MnP-type NiSi by MACE-MPA-0 (machine-learned potential) => cell volume per atom 12 A^3/atom [experiment: volume = 12.10 Å³/atom (diffraction)]
ZrFe6Ge6 [P6/mmm], -1.2% (11-20) biaxial strain by DFT (r2SCAN) => cell volume per atom 14 A^3/atom [experiment: unstrained ZrFe6Ge6 (P6/mmm): volume = 13.59 Å³/atom (diffraction)]
LuTaPtZn [P4mm] by PET-MAD-S 1.6 (machine-learned potential) => cell volume per atom 18 A^3/atom
SnGeO2 [P4/nmm] by DFT-LDA => cell volume per atom 15 A^3/atom
LaZnPO [P4/nmm], -0.5% biaxial strain in the (100) plane by PET-OMAD-S (machine-learned potential) => cell volume per atom 17 A^3/atom
Cd4Hg2STe5 [P3m1], +2% [0001] uniaxial strain by DFT (PBE) => cell volume per atom 35 A^3/atom
La3Ti2N3O4 [I-4m2] by SevenNet-0 (machine-learned potential) => cell volume per atom 14 A^3/atom
Zr3Mo2N5 [R-3m] by DFT (PBEsol) => cell volume per atom 11 A^3/atom